Compound, Symmetry, Theory, Mean atomic volume [Å^3/atom], measured
K2MgPuO6, Fm-3m, r²SCAN, 14, -
Sn6PdLa2, "Amm2, #38", r²SCAN, 28, -
UBi, Pm-3m, r²SCAN+rVV10, 28, UBi (Fm-3m): volume 32.22 Å³/atom (diffraction)
InYbBr3, "Cmcm, #63", r²SCAN+rVV10, 31, -
AuRuV, "P4/nmm, #129", r²SCAN, 15, -
CrPtCuO6, "P-31c, #163", r²SCAN, 10, -
NH4TlCl4, "I41/a, #88", r²SCAN+rVV10, 18, volume 19.23 Å³/atom (diffraction)
ScLiNa2Br6, "R3, #146", r²SCAN+rVV10, 27, -
CuPd2Ba2, "Immm, #71", r²SCAN, 26, -
NbLi2S3, "P-1, #2", r²SCAN, 17, -
PdRh3Ge2, "Pmc21, #26", r²SCAN, 14, -
Sc3Na3GeO8, "R-3m, #166", r²SCAN, 12, -